First-principles data

In2AlSb2As (space group P3m1, #156) was studied in PBEsol, where its bulk modulus B0 equals 50 GPa. Pt4Bi7Sb (space group R3) (+5.4% shear strain between [1-100] and [11-20]) was studied in LDA, where its density of states within about 0.4 eV of the Fermi energy equals 0.397 states/eV per atom. CdZnTeSe (space group R3m, #160) was studied in PBEsol, where its direction-averaged hole mass mh (harmonic mean) equals 0.156 m_0. Y3CF5 (space group P-62m, #189) (P = 2 GPa) was studied in PBEsol (remark: doubtful), where its direction-averaged hole mass mh (harmonic mean) equals 0.567 m_0. Within HSE06, CdZnSSe (space group Pmm2, #25) is found to have a theoretical direct band gap of 2.101 eV. Measurements on Cd0.5Zn0.5S0.5Se0.5 (wurtzite, P63mc) find a band gap of 2.43 eV (film, 300 K, optical transmission). In2Sc3Al3N8 (space group Pm) was studied in PBEsol (remark: doubtful: it includes the strain energy of another functional's geometry), where its formation energy from the elements equals -1.36 eV per atom. Within PBE, alpha-NaAlO2 (space group R-3m) (-1% uniaxial strain along [1-100]) is found to have a strain-induced change in total energy of 0.946 meV per atom and a σ (uniaxial, tension positive) of -2.911 GPa. AuGaPAs (space group R3m, #160) was studied in PBE, where its crystallographic density Dx equals 6.847 g/cm3, its average nearest-neighbor distance ⟨dNN⟩ equals 2.425 angstrom, its cell parameter a equals 3.878 angstrom, its c equals 20.81 angstrom and its mean bond length between the Au site and its 4 nearest neighbours equals 2.514 angstrom.